compound & space group & system & theory & result & experiment \\
\hline
Ti$_3$MoRu$_2$ & P4/mmm & - & r2SCAN+rVV10 & computed band-gap energy 0.00 eV & - \\
BaCu2As2 & P4/mmm & - & r2SCAN & density 6.565 g cm⁻³; average nearest-neighbour interatomic distance 2.652 Å; lattice constant a 4.006 Å; lattice parameter c 6.529 Å; mean distance d$_{avg}$ of the 4 nearest atoms from the Cu site 2.475 Å & - \\
AgGaTe$_2$ & I-42d & [110] axis strained uniaxially by -0.75% & r2SCAN & V/N 30.6 A^3/atom & unstrained AgGaTe2 (I-42d): volume = 29.51 Å³/atom (diffraction) \\
Pb5S2Se3 & I4/mmm & - & HSE06 & V/N 28.3 A^3/atom & - \\
W$_2$ZnO$_4$ & Fd-3m & (111) in-plane biaxial strain of -0.75% & HISS & computed band-gap energy 0.00 eV & - \\
BaSrPd$_2$Ge$_6$ & Amm2 & - & r2SCAN & polycrystalline longitudinal sound velocity 4.306 km s⁻¹; transverse elastic wave velocity in the polycrystal 2.324 km s⁻¹; elastic Debye temperature θ$_D$ 278.8 K & - \\
Mg$_3$ZnSTe$_3$ & R3m & - & mBEEF & m$_h$* (harmonic average over directions) 0.520 m0 & - \\
Cr$_2$GaC & C2/m & - & PET-OMat-S (machine-learned potential) & heat of formation -0.12 eV/atom & - \\